Computed values

compound	space group	theory	result	lab value
Y3HfZr2N6	C2/m	r2SCAN	bare intraband plasma frequency ħω_p 6.05 eV; minimum principal-axis bare plasma energy ħω_p,min 5.86 eV; lowest plasmon excitation energy 2.43 eV; extent of the optically clear region above the plasmon energy 0.47 eV; −ε_1/ε_2 at 633 nm 3.8; solar absorptance of an opaque sample 30 %	-
CaIrAuGa2 intermetallic	P4/nmm, tetragonal	r2SCAN	bare intraband plasma frequency ħω_p 4.98 eV; minimum principal-axis bare plasma energy ħω_p,min 3.92 eV; lowest plasmon excitation energy 12.67 eV; −ε_1/ε_2 at 633 nm 0.55; solar absorptance of an opaque sample 31 %; visible light transmittance of a 10 nm film 27 %	-
YPd6Ge (yttrium palladium germanide)	P4/mmm, tetragonal	r2SCAN	bare intraband plasma frequency ħω_p 3.76 eV; minimum principal-axis bare plasma energy ħω_p,min 3.54 eV; lowest plasmon excitation energy 9.72 eV; solar absorptance of an opaque sample 43 %; visible light transmittance of a 10 nm film 17 %; bandwidth of hyperbolic dispersion 0.00 eV	-
Pd2Si (palladium silicide)	Pnma, orthorhombic	r2SCAN	bare intraband plasma frequency ħω_p 4.25 eV; minimum principal-axis bare plasma energy ħω_p,min 3.66 eV; lowest plasmon excitation energy 18.35 eV; solar absorptance of an opaque sample 45 %; visible light transmittance of a 10 nm film 21 %; bandwidth of hyperbolic dispersion 0.00 eV	Pd2Si (P-62m): plasma energy 2.8 eV (Drude fit to optical constants)
anti-NiAs-type RhB	-	r2SCAN	bare intraband plasma frequency ħω_p 4.82 eV; minimum principal-axis bare plasma energy ħω_p,min 4.57 eV; lowest plasmon excitation energy 22.55 eV; onset of interband transitions 0.76 eV; solar absorptance of an opaque sample 52 %; visible light transmittance of a 10 nm film 33 %	-
PdPtZn3 intermetallic	Cmcm, orthorhombic	r2SCAN	bare intraband plasma frequency ħω_p 6.87 eV; minimum principal-axis bare plasma energy ħω_p,min 5.61 eV; −ε_1/ε_2 at 633 nm 0.72; solar absorptance of an opaque sample 29 %; visible light transmittance of a 10 nm film 33 %; bandwidth of hyperbolic dispersion 0.00 eV	-
SrMg2AuGe	I4mm	r2SCAN	bare intraband plasma frequency ħω_p 4.62 eV; minimum principal-axis bare plasma energy ħω_p,min 3.90 eV; lowest plasmon excitation energy 11.48 eV; solar absorptance of an opaque sample 47 %; visible light transmittance of a 10 nm film 21 %; bandwidth of hyperbolic dispersion 0.00 eV	-
ScHf2Ti3N6 (scandium hafnium titanium nitride)	C2/m, monoclinic	r2SCAN	bare intraband plasma frequency ħω_p 5.79 eV; minimum principal-axis bare plasma energy ħω_p,min 5.22 eV; lowest plasmon excitation energy 15.28 eV; −ε_1/ε_2 at 633 nm 2.4; solar absorptance of an opaque sample 27 %; visible light transmittance of a 10 nm film 68 %	-
La2CF	R-3m	r2SCAN	bare intraband plasma frequency ħω_p 4.29 eV; minimum principal-axis bare plasma energy ħω_p,min 3.81 eV; lowest plasmon excitation energy 10.09 eV; solar absorptance of an opaque sample 59 %; visible light transmittance of a 10 nm film 62 %; bandwidth of hyperbolic dispersion 0.00 eV	-
AcMgTlH (actinium magnesium thallium hydride)	P4/nmm, tetragonal	r2SCAN	bare intraband plasma frequency ħω_p 3.74 eV; minimum principal-axis bare plasma energy ħω_p,min 3.06 eV; lowest plasmon excitation energy 10.85 eV; solar absorptance of an opaque sample 48 %; visible light transmittance of a 10 nm film 21 %; bandwidth of hyperbolic dispersion 0.00 eV	-
La2RhIr3Sn4 intermetallic	P-4m2, tetragonal	r2SCAN	bare intraband plasma frequency ħω_p 3.65 eV; minimum principal-axis bare plasma energy ħω_p,min 2.08 eV; lowest plasmon excitation energy 14.34 eV; solar absorptance of an opaque sample 44 %; visible light transmittance of a 10 nm film 30 %; bandwidth of hyperbolic dispersion 0.00 eV	-
BaCuS3 (barium copper sulfide)	P21, monoclinic	r²SCAN+rVV10	bare intraband plasma frequency ħω_p 1.56 eV; minimum principal-axis bare plasma energy ħω_p,min 1.07 eV; lowest plasmon excitation energy 13.31 eV; solar absorptance of an opaque sample 78 %; visible light transmittance of a 10 nm film 76 %; bandwidth of hyperbolic dispersion 0.00 eV	-
Sc4Pt3Cu intermetallic	R-3m, rhombohedral	r2SCAN	bare intraband plasma frequency ħω_p 4.70 eV; lowest plasmon excitation energy 12.49 eV; −ε_1/ε_2 at 633 nm 0.88; solar absorptance of an opaque sample 37 %; visible light transmittance of a 10 nm film 55 %; bandwidth of hyperbolic dispersion 0.00 eV	-
CaPdAs2	Cmcm	r2SCAN	bare intraband plasma frequency ħω_p 4.93 eV; minimum principal-axis bare plasma energy ħω_p,min 2.77 eV; lowest plasmon excitation energy 15.35 eV; −ε_1/ε_2 at 633 nm 0.49; solar absorptance of an opaque sample 42 %; visible light transmittance of a 10 nm film 47 %	-
Y4GaSe3 (yttrium gallium selenide)	Cmmm, orthorhombic	r2SCAN	bare intraband plasma frequency ħω_p 3.63 eV; minimum principal-axis bare plasma energy ħω_p,min 3.43 eV; lowest plasmon excitation energy 15.93 eV; solar absorptance of an opaque sample 57 %; visible light transmittance of a 10 nm film 50 %; bandwidth of hyperbolic dispersion 0.00 eV	-
PdRhO2 (palladium rhodium oxide)	R-3m, rhombohedral	r2SCAN	bare intraband plasma frequency ħω_p 3.38 eV; minimum principal-axis bare plasma energy ħω_p,min 0.24 eV; lowest plasmon excitation energy 8.92 eV; onset of interband transitions 0.75 eV; solar absorptance of an opaque sample 58 %; visible light transmittance of a 10 nm film 42 %	-
Mg2Co12P7 (magnesium cobalt phosphide)	P-6, hexagonal	r2SCAN	bare intraband plasma frequency ħω_p 1.51 eV; minimum principal-axis bare plasma energy ħω_p,min 1.31 eV; lowest plasmon excitation energy 21.93 eV; solar absorptance of an opaque sample 45 %; visible light transmittance of a 10 nm film 23 %; bandwidth of hyperbolic dispersion 0.00 eV	-
BaMgPt2Ga2 intermetallic	P-3m1, trigonal	r2SCAN	bare intraband plasma frequency ħω_p 5.38 eV; minimum principal-axis bare plasma energy ħω_p,min 1.76 eV; lowest plasmon excitation energy 12.07 eV; −ε_1/ε_2 at 633 nm 0.23; solar absorptance of an opaque sample 38 %; visible light transmittance of a 10 nm film 39 %	-
Rh2PtSn4 intermetallic	C2/m, monoclinic	r2SCAN	bare intraband plasma frequency ħω_p 4.38 eV; minimum principal-axis bare plasma energy ħω_p,min 3.24 eV; lowest plasmon excitation energy 15.78 eV; −ε_1/ε_2 at 633 nm 0.04; solar absorptance of an opaque sample 43 %; visible light transmittance of a 10 nm film 25 %	-
ScHf4N5 (scandium hafnium nitride)	I4/m, tetragonal	r2SCAN	bare intraband plasma frequency ħω_p 7.84 eV; minimum principal-axis bare plasma energy ħω_p,min 7.58 eV; lowest plasmon excitation energy 3.12 eV; extent of the optically clear region above the plasmon energy 0.19 eV; −ε_1/ε_2 at 633 nm 9.2; solar absorptance of an opaque sample 12 %	-
Sc6CuIn2	P-62m	r2SCAN	bare intraband plasma frequency ħω_p 3.08 eV; minimum principal-axis bare plasma energy ħω_p,min 1.40 eV; lowest plasmon excitation energy 12.98 eV; −ε_1/ε_2 at 633 nm 0.16; solar absorptance of an opaque sample 48 %; visible light transmittance of a 10 nm film 36 %	-
YCuSb2 (yttrium copper antimonide)	P4/nmm, tetragonal	r2SCAN	bare intraband plasma frequency ħω_p 4.96 eV; minimum principal-axis bare plasma energy ħω_p,min 2.12 eV; lowest plasmon excitation energy 15.32 eV; solar absorptance of an opaque sample 45 %; visible light transmittance of a 10 nm film 26 %; bandwidth of hyperbolic dispersion 0.25 eV	-
Y4Bi2N	I4/mmm	r²SCAN+rVV10	bare intraband plasma frequency ħω_p 3.24 eV; minimum principal-axis bare plasma energy ħω_p,min 2.77 eV; lowest plasmon excitation energy 12.40 eV; solar absorptance of an opaque sample 55 %; visible light transmittance of a 10 nm film 55 %; bandwidth of hyperbolic dispersion 0.00 eV	-
A15 Nb3Pb	Pm-3n	r2SCAN	bare intraband plasma frequency ħω_p 3.44 eV; lowest plasmon excitation energy 19.20 eV; −ε_1/ε_2 at 633 nm 0.00; solar absorptance of an opaque sample 41 %; visible light transmittance of a 10 nm film 18 %; mean imaginary part of the interband dielectric function from 800 to 2500 nm 42	-